Calculated properties

## Zn3S2Se (Cm), Cm ordered phase
LDA results
density: 4.782 g/cm³
mean distance to the nearest neighbour: 2.313 Å
lattice constant a: 6.607 Å
lattice constant b: 11.44 Å
lattice constant c: 6.609 Å
β of the conventional cell: 109.5 °

## Ag5NS4Cl2 (Amm2)
PBEsol results
density: 5.477 g/cm³
mean distance to the nearest neighbour: 2.207 Å
lattice constant a: 7.122 Å
lattice constant b: 10.84 Å
lattice constant c: 5.911 Å
mean distance from the N site to its 4 nearest neighbours: 1.865 Å

## IrPt3Ge4 (Pm)
PBEsol results
density: 13.94 g/cm³
mean distance to the nearest neighbour: 2.468 Å
lattice constant a: 5.617 Å
lattice constant b: 3.704 Å
lattice constant c: 6.112 Å
β of the conventional cell: 90.21 °

## LiIn2 (P-3m1)
PBEsol results
density: 5.939 g/cm³
mean distance to the nearest neighbour: 2.953 Å
lattice constant a: 3.274 Å
lattice constant c: 7.126 Å
mean distance from the In site to its 12 nearest neighbours: 3.176 Å

## Mg3Sb2 (Pn-3m)
r2SCAN results
density: 3.624 g/cm³
mean distance to the nearest neighbour: 2.866 Å
lattice constant a: 6.619 Å
mean distance from the Mg site to its 4 nearest neighbours: 2.866 Å
observed: Mg3Sb2 (P-3m1): density = 4.09 g/cm³

## rock-salt YbO
PBE results
remark: doubtful
density: 11.84 g/cm³
mean distance to the nearest neighbour: 2.367 Å
lattice constant a: 4.734 Å
mean distance from the O site to its 6 nearest neighbours: 2.367 Å
observed: a = 4.877 Å (powder)

## Sc2AlBiO6 (R3)
PBE results
density: 5.739 g/cm³
mean distance to the nearest neighbour: 2.022 Å
lattice constant a: 5.390 Å
lattice constant c: 14.56 Å
mean distance from the Al site to its 6 nearest neighbours: 1.978 Å

## cubic perovskite SrNbO3, uniaxially strained by -1% along [110]
PBE results
density: 5.677 g/cm³
mean distance to the nearest neighbour: 2.192 Å
shortest distance from Sr to its first shell of neighbours: 2.844 Å
longest distance from Sr to its first shell of neighbours: 2.888 Å
mean transverse strain: 0.336 %

## NbPtS4 (P2/m)
PBE+D3(BJ) results
density: 6.137 g/cm³
mean distance to the nearest neighbour: 2.425 Å
lattice constant a: 5.412 Å
lattice constant b: 3.495 Å
lattice constant c: 5.956 Å
β of the conventional cell: 90.81 °

## CuBiH4 (Cmmm)
rev-vdW-DF2 results
density: 6.733 g/cm³
mean distance to the nearest neighbour: 1.781 Å
lattice constant a: 6.365 Å
lattice constant b: 7.041 Å
lattice constant c: 3.044 Å
mean distance from the Bi site to its 2 nearest neighbours: 2.170 Å

## SiIn (P63mc)
PBE results
density: 4.309 g/cm³
mean distance to the nearest neighbour: 2.594 Å
lattice constant a: 4.058 Å
lattice constant c: 7.722 Å
shortest distance from In to another atom: 2.594 Å

## CsCl-type LiAu (Pm-3m), (111) biaxial strain, ε = +1%
r2SCAN results
density: 11.44 g/cm³
strain normal to the (111) plane: -0.568 %

## NbW3S8 (P-6m2)
PBE+D3(BJ) results
density: 7.059 g/cm³
mean distance to the nearest neighbour: 2.421 Å
lattice constant a: 3.188 Å
lattice constant c: 24.07 Å
mean distance from the W site to its 6 nearest neighbours: 2.414 Å

## Y2ScAlO6 (P4/mmm)
PBEsol results
density: 5.119 g/cm³
mean distance to the nearest neighbour: 2.026 Å
lattice constant a: 3.847 Å
lattice constant c: 7.577 Å
mean distance from the Y site to its 12 nearest neighbours: 2.707 Å

## TaV2N3 (Cm)
r2SCAN results
density: 9.582 g/cm³
mean distance to the nearest neighbour: 2.070 Å
lattice constant a: 7.313 Å
lattice constant b: 2.828 Å
lattice constant c: 5.575 Å
β of the conventional cell: 102.5 °

## CsHgMoS4 (F-43m)
r2SCAN results
density: 2.723 g/cm³
mean distance to the nearest neighbour: 2.600 Å
lattice constant a: 11.08 Å
mean distance from the Hg site to its 4 nearest neighbours: 2.606 Å